Calculated properties

wurtzite-stannite Cu2ZnGeS4 (space group Pmn21) by HSE -> theoretical minimum direct band gap 1.78 eV, theoretical E_g (with SOC) 1.77 eV [expt.: smallest direct gap 2.38 eV (300 K, electrolyte electroreflectance), band gap 2.25 eV (wurtz-stannite, direct)]
NaSnN (space group No. 186) by HSE06+D3 -> theoretical band gap E_g 1.98 eV
tetracalcium trialuminate (Ca4Al6O13) (space group No. 217) by DD-r2SCANH -> E_g^dir − E_g (DD-r2SCANH) 0.01 eV
Y2MgS4 (space group No. 62) by PBEsol, at the ground state's structure -> estimated E_C − E_5d(Ce³⁺) 0.48 eV